DFT results

Formula  Space group  System  Theory  Remark  Result  experiment
Ba₂SrCaS₄  No. 65  -  HSE06  -  E_f -2.23 eV/atom  -
SrSF₆  No. 5  in the unit cell of BaSF₆  HSE06  -  calculated smallest direct gap 6.309 eV  -
orthorhombic copper metagermanate  -  biaxial ε∥ = +0.5%, (001) plane  r2SCAN+rVV10  not the ground state  magnetization M 0.20 Bohr magnetons per atom  -
HfSSe  No. 156  -  r2SCAN+D3(BJ)  without LO-TO splitting  maximum zone-center phonon frequency (no LO-TO splitting) 378 cm⁻¹  -
Ti₂Nb₂SeS  No. 74  -  rVV10  -  bulk elastic modulus 68 GPa  -
wurtzite lithium iodide  -  -  HSE06  -  calculated E_gap 5.40 eV  LiI (P63mc): optical gap 6.12 eV (film, exciton spectrum)
Cr₄Mg  No. 87  -  r2SCAN  -  volume per atom 12.5 Å^3/atom  -
In₅P₄As  No. 119  -  DD-r2SCANH  -  calculated smallest direct gap 1.195 eV  -
Sr₂Pd  No. 139  -  PBEsol  -  E_f -0.36 eV/atom  -
In₄AlN₂P₃  No. 160  -  HSE06  -  calculated E_gap 0.00 eV  -
AuBiW₂O₈  No. 2  -  r2SCAN  -  shear modulus (VRH average) 42.75 GPa; Young's modulus (Voigt–Reuss–Hill average) 112.1 GPa; Poisson's ratio νH in the Hill approximation 0.312; isotropic aggregate VP 4.175 km s⁻¹; polycrystalline transverse sound velocity 2.184 km s⁻¹  -
HgMg3Se4  P-43m  -  LDA  -  hole conductivity effective mass (directional harmonic mean) 0.328 mₑ  -